Within DFT (r2SCAN), the lanthanum aluminum carbide LaAl3C3 [Pm-3n, no. 223] is found to have a ρ of 4.58 g/cc, an E_compound − E_competing phases of 135 meV atom⁻¹ and a cohesive energy of 5.53 eV/atom. Within DFT (PBE), the (010) face of Nb-Ni compound NbNi3 [Pmmn, no. 59] (no spin) is found to have a workfunction of 4.73 eV. Within DFT (PBE), YRu2B2 [Fddd] is found to have an E_f of -0.54 eV/atom. Within r²SCAN+rVV10, Al3 As3 Be2 I4 [P-42_1m, no. 113] is found to have an E_f of -0.60 eV/atom. Within DFT (r2SCAN), LaCuC [C2/m] is found to have a mean atomic volume of 18.9 A^3/atom. YBiO2Br2 [Pmma] was studied in DFT (PBEsol), where its ρ equals 6.55 g/cc. Al2 C1 Cl2 [R-3m, no. 166] was studied in optB86b-vdW, where its E_f equals -0.82 eV/atom. a 4H-SiC crystal grown at 1650 °C (anion share 1) with Al incorporated at 10^18.4 cm⁻³ was studied in r²SCAN (remark: in holes, at the solubility limit), where its log₁₀ of the upper limit on doping in cm⁻³ equals 19.62. O6 Pr6 S5 [Amm2, no. 38] was studied in hybrid DFT (HSE06) (remark: 4f moments left out), where its net spin moment equals 0.00 Bohr magnetons per atom. Within RPBE, the (010) face of As3 Ge1 Zr2 [Pmc2_1, no. 26] is found to have a RPBE-calculated hydrogen adsorption energy ΔE_H* of -0.30 eV. Within DFT (r2SCAN), SrAl2S4 [P4/nbm] is found to have an E_f of -1.69 eV/atom. Within r²SCAN+rVV10, As1 In1 O4 [Cmcm, no. 63] is found to have a mean atomic volume of 12.8 A^3/atom. Within r²SCAN+rVV10, Cl2 O1 Po1 [P2_1/m, no. 11] is found to have a calculated direct band gap of 3.42 eV. the scandium palladium arsenide ScPdAs [P4/nmm, no. 129] was studied in r²SCAN+rVV10, where its ρ equals 7.28 g/cc, its cohesive energy equals 5.09 eV/atom and its density of states at the Fermi level equals 0.051 per eV per atom. Within DFT (r2SCAN), the copper gold oxide CuAuO2 [C2/m, no. 12] is found to have a ρ of 9.57 g/cc, an E_compound − E_competing phases of 24 meV atom⁻¹, a cohesive energy of 3.71 eV/atom and a density of states at the Fermi level of 0.47 per eV per atom. Within DFT (r2SCAN), Li3CuO2 [R32] is found to have a mean atomic volume of 9.9 A^3/atom. the sodium lead chloride Na2PbCl6 [P2_1/c, no. 14] was studied in r²SCAN+rVV10, where its net spin moment equals 0.00 Bohr magnetons per atom. the Lu-Co compound Lu2Co [I4/mcm, no. 140] was studied in DFT (r2SCAN), where its E_f equals -0.08 eV/atom. As measured, PrMg12 (I4/mmm) has a volume of 24.59 Å³/atom (diffraction). Within DFT (r2SCAN), the Pr-Mg compound PrMg12 [I4/mmm, no. 139] is found to have a mean atomic volume of 23.8 A^3/atom. Within HSE (25% exact exchange in Si, 33% in Ge), a solid solution of 25% Ge in Si grown at 900 °C and containing 10^19.5 Ga dopant atoms per cm³ is found to have an acceptor transition level relative to the VBM of 0.0410 eV. Within HSE06, with the vacuum from r²SCAN+rVV10, the (111) face of half-Heusler HfCoSb [F-43m, no. 216] is found to have an ionization potential from the HSE06 hybrid functional of 4.72 eV and an E_vac − EC (HSE06) of 3.23 eV. Ni2 Sb1 Te2 [Amm2, no. 38] was studied in DFT (r2SCAN), where its E_f equals -0.23 eV/atom. Within DFT (PBE), the rubidium copper sulfide Rb3Cu8S6 [C2/m, no. 12] is found to have a ρ of 4.71 g/cc, an E_compound − E_competing phases of 53 meV atom⁻¹, a cohesive energy of 3.37 eV/atom and a density of states at the Fermi level of 0.36 per eV per atom. Within DFT (r2SCAN), Al6 O12 Sr4 Te1 [I-43m, no. 217] is found to have a calculated band gap of 3.28 eV. Within HSE06+D3, Cl1 F5 Ge1 Pb2 [Cm, no. 8] is found to have a net spin moment of 0.00 Bohr magnetons per atom. Within DFT (r2SCAN), the Mg-Ni-Rh-Sn compound Mg2NiRh2Sn4 [P-3m1, no. 164] is found to have a ρ of 7.17 g/cc, a cohesive energy of 3.88 eV/atom and a density of states at the Fermi level of 0.442 per eV per atom. scheelite SmVO4 was studied in hybrid DFT (HSE06) (remark: 4f levels left out), where its calculated direct band gap equals 4.55 eV. The (111) surface of NdNiC2 [Amm2] was studied in BEEF-vdW, on RPBE's structures, where its C adsorption energy (BEEF-vdW) equals 2.18 eV. The (110) face of Cr-Ga compound CrGa4 [Im-3m, no. 229] (no spin) was studied in DFT (r2SCAN), where its surface energy σ equals 1.60 J/m^2. Within DFT (r2SCAN), monoclinic RhBi2 is found to have an E_f of -0.22 eV/atom. Within PBEsol, InP: the InP(110) surface with 2 O and 4 H added, and 1 P removed, structure 96c25d is found to have an energy relative to the starting structure of 0.11 eV. Within DFT (r2SCAN), Bi2 O6 Te1 [Cmce, no. 64] is found to have a net spin moment of 0.00 Bohr magnetons per atom.